DFT results

crystal; symmetry; system; functional; remark; result; measured
TiZrCN; R3m; -; r²SCAN; -; density of states within about 0.4 eV of the Fermi energy 0.286 states/eV per atom; -
TaWMoP₃; P3m1; -; PBEsol; -; bulk elastic modulus 236 GPa; -
Sn₂CGe; R3m; -; PET-OMat-S (machine-learned potential); -; V/N 22.8 Å^3/atom; -
YIn₂N₃; P3̄m1; -; r2SCANh; -; "computed largest spacing between adjacent energy levels near the Fermi level 2.121 eV; computed gap between the highest occupied and lowest unoccupied levels 2.121 eV"; -
(100)-oriented Zr₃Si₂ surface; P4/mbm; 7.1 Å slab; r²SCAN; doubtful: it includes the strain energy of another functional's geometry; surface energy per unit area 2.33 J/m2; -
LuNbO₄ (lutetium orthoniobate); P2/c; -; PBE; -; heat of formation -3.18 eV atom⁻¹; -
YNbO4; P21; -; PBEsol; -; "lattice constant a 5.162 Å; lattice constant b 5.179 Å; lattice parameter c 5.335 Å; density ρ 5.780 g/cm^3; mean NN distance 2.016 Å; lattice parameter β (conventional cell) 98.05 °"; YNbO4 (C2/c): density 5.52 g/cm³
Al₂PAs; R3m; Ge-on-As substitution, 1 out of 7; PBE; -; "lattice constant a 3.965 Å; lattice parameter c 19.65 Å; average distance from the impurity site to the 4 nearest atoms 2.463 Å; relative change in volume per atom 0.382 %"; -
Ga₅As₂Sb₃; Cm; -; PBEsol; -; "lattice constant a 7.294 Å; lattice constant b 4.214 Å; lattice parameter c 17.33 Å"; -
Bi₂Te₂Se; R3̄m; -; PBE+D3(BJ); -; V/N 31.6 Å^3/atom; -
(111)-oriented Ag₃Pt surface; Pm3̄m; 9.3 Å slab; r²SCAN; -; work function φ 4.76 eV; -
WMoO₆; Pmn2₁; free-standing 2D crystal, 1 layer thick; rev-vdW-DF2; -; computed VBM–CBM gap 1.16 eV; -
(001)-oriented bcc molybdenum surface; -; 7.9 Å slab; MEAM (force field); -; surface energy per unit area 2.94 J/m2; Mo (Im-3m): mean surface energy 1.96 J/m² (solid-vapor, at the melting point)
TiNi₅BSi₂; Amm2; -; MACE-MPA-0 (machine-learned potential); -; heat of formation -0.46 eV atom⁻¹; -
(010)-oriented HfTaCrN₃ surface; Imm2; 4.4 Å slab; PBEsol; -; "density of states within about 0.2 eV of the Fermi energy 0.326 states/eV per atom; DOS spin polarization near E_F -30.45 %; maximum spin magnetic moment on a single atom 2.274 μ_B"; -
Ga₂NP; P3m1; -; PET-OMAD-S (machine-learned potential); -; V/N 15.5 Å^3/atom; -
Mg2GeO4; Fd-3m; neutral Ge vacancy, 28-atom cell; BLYP+D3; doubtful: the cell, or its vacuum, may be too small for this result; maximum spin magnetic moment on a single atom 0.829 μ_B; -
Ti₂IrPdSi₄; Pm; -; PBE; -; density of states within about 0.4 eV of the Fermi energy 0.466 states/eV per atom; -
(110)-oriented Ti₂N₂O surface; Cmc2₁; 15.4 Å slab; PBEsol; -; ionisation energy 4.69 eV; -
Mg₇Ge₇C₂N₁₂; R3̄; distant dopant pair; PBEsol; -; closest separation of the C atom pair 5.051 Å; -
(001)-oriented MgAl₄ surface; C2/m; 18.7 Å slab; PBEsol; -; work function φ 4.29 eV; -
(0001)-oriented Cu₂HfP₂ surface; P3̄m1; 6.1 Å slab; r²SCAN; -; density of states within about 0.2 eV of the Fermi energy 0.166 states/eV per atom; -
(112̄0)-oriented KYS₂ surface; R3̄m; 8.1 Å slab; PBE; -; computed VBM–CBM gap 2.53 eV; KYS2 (R-3m): band gap 4.01 eV (doped, band edge in photoluminescence excitation)
Ga6Te3Se2S; -; sheet; PBEsol; -; computed VBM–CBM gap 1.15 eV; -